Simulation summary

Within r2SCAN, V_Al[0] (site 3 of 4) in ZrCu4Al8 [Immm] (26-atom host supercell, chemical potentials taken from the elemental phases) is found to have a defect formation energy of 0.32 eV.

A (11-20) film of CaCu2Al (about 10 Å thick) was studied in SCAN+rVV10, where its work function equals 3.92 eV.

Within PBEsol, Ca_Mg[0] in Ca3Mg2Cu2P4 [P-3m1] (33-atom host supercell, chemical potentials taken from the elemental phases) is found to have a defect formation energy of 0.25 eV.

Within r2SCAN, Na_Sr[0] in NaSr2RuO6 [P2_1/c] (cell size N_atoms = 40) is found to have a net spin moment of the cell of 3 μB and a largest spin moment on one atom of 0.513 μB.

Y_Ti in cubic Ti2C (1/32 substitution) was studied in HSE06, where its density of states within about 0.4 eV of the Fermi level equals 0.359 states/eV per atom.

BaInAlTe4 [P4/nbm] was studied in HSE06, where its energy of formation equals -1.02 eV per atom.

Within HSE06, Cu_Se[0] (3-fold site) in SrLaCuSe3 [P-1] (cell size N_atoms = 36) is found to have a calculated widest gap near the Fermi level of 1.633 eV and a calculated gap between filled and empty levels of 0.000 eV.

The (001) surface of TiW2 [I4/mmm] (9.5 Å film) was studied in PBEsol, where its work function equals 4.17 eV.

Rh_Sc in rock salt ScN [Fm-3m] (1/27 substitution) was studied in rev-vdW-DF2 (remark: doubtful: it includes the strain energy of another functional's geometry), where its substitution energy equals 4.71 eV.

Mn_Si in β1-Ni3Si (1/8 substitution) was studied in HSE06, where its density of states within about 0.4 eV of the Fermi level equals 0.218 states/eV per atom, its spin polarisation near the Fermi level equals 36.35 %, its net spin moment of the cell equals 11.15 μB and its largest spin moment on one atom equals 3.982 μB.

Within HISS, the (100) surface plane of UAsS [P4/nmm] (9.5 Å slab) is found to have a calculated band gap of 0.00 eV. Measurements on bulk UAsS (P4/nmm) find a band gap of 0 eV (a metal, no gap).

Within r2SCAN, Fr2NaAlCl6 [Fm-3m] is found to have a mean electron mass of 0.44 electron masses.

Within SCAN+rVV10, the (010) surface of Sc6Te2Se [C2/m] (7.6 Å film) is found to have a density of states within about 0.2 eV of the Fermi level of 1.021 states/eV per atom.

Within SG4, Mg2ZrTiO6 [R3] is found to have an energy of mixing from MgTiO3 and MgZrO3 in the R3c structure of 13.44 meV/atom.

Within PBEsol, K4ZnCdPbSn [Cm] is found to have a transverse speed of sound in a polycrystal of 1.475 km/s and an elastic Debye temperature of 148.1 K.

Within MACE-MPA-0 (machine-learned potential), AuSn2Bi [R3m] is found to have a bulk modulus of 50 GPa.

Ga_In in Pt7In [Fm-3m] (1/8 substitution) was studied in r2SCAN, where its lattice constant a equals 7.944 Å, its mean distance from the doped site to its 12 nearest neighbours equals 2.769 Å and its change in volume per atom equals -0.460 %.

Within optB88-vdW, the (11-20) surface of InGaAsSb [P3m1] (8.6 Å film) is found to have a calculated band gap of 1.08 eV.

Within HSE06, V_Sc[0] (site 1 of 5) in Y3Sc5N8 [Cm] (32-atom host supercell, chemical potentials taken from the elemental phases) (remark: doubtful: it includes the strain energy of another functional's geometry) is found to have a defect formation energy of 11.46 eV.

Within r2SCAN, Ga_As (site 2 of 2) in Sc8As3Se4 [C2/m] (1/6 substitution) is found to have a lattice constant a of 10.83 Å, a lattice constant b of 10.84 Å, a lattice constant c of 7.654 Å, a mean distance from the doped site to its 6 nearest neighbours of 2.692 Å and a change in volume per atom of 0.307 %.

Within HSE06, I_Te (site 3 of 3) in Au2GaTe3 [Cc] (1/18 substitution) is found to have a density of states within about 0.4 eV of the Fermi level of 0.311 states/eV per atom.

Sc_Hf in HfNbWC3 [P3m1] (1/4 substitution) was studied in PBEsol, where its density of states within about 0.4 eV of the Fermi level equals 0.283 states/eV per atom.

Ni_In in phi-AgIn2 [I4/mcm] (1/16 substitution) was studied in rev-vdW-DF2 (remark: doubtful: it includes the strain energy of another functional's geometry), where its substitution energy equals 0.75 eV.

Within r2SCAN, Zn_Ni in Ni3Pb2S2 [R-3m] (1/12 substitution) (remark: doubtful) is found to have a substitution energy of 0.55 eV.

Within PBEsol+SOC, Fe4ZnGa [C2/m] is found to have a net moment of 1.49 μB per atom.

Within HISS, RuCoAl2 [Pmm2] is found to have a density of states within about 0.4 eV of the Fermi level of 0.263 states/eV per atom.

The (11-20) surface plane of NaTl2CrCl6 [P-3m1] (6.9 Å slab) was studied in r2SCAN, where its ionization potential equals 6.89 eV.

Within r2SCAN, Ag2AlGaS4 [I-4] is found to have a bulk modulus of 70 GPa.

Within PBEsol, a (11-20) film of CaLaPd4Ga2 (roughly 9 angstroms thick) is found to have a density of states within about 0.2 eV of the Fermi level of 0.561 states/eV per atom.

Within HSEsol, the (0001) surface plane of D019 Co3Pt (8.2 Å slab) is found to have a net moment of 1.69 μB per atom.

A sheet of Sn2HfSiO6 [R3] (2 layers) was studied in r2SCAN+rVV10, where its mean distance to the nearest neighbour equals 1.897 Å, its height between the outermost atoms equals 11.19 Å and its mean spacing of the layers equals 6.858 Å.

As_Pt in L12 FePt3 (1/24 substitution) was studied in PBEsol (remark: not the ground state), where its density of states within about 0.4 eV of the Fermi level equals 1.076 states/eV per atom, its spin polarisation near the Fermi level equals -46.80 %, its net spin moment of the cell equals 33.64 μB and its largest spin moment on one atom equals 3.271 μB.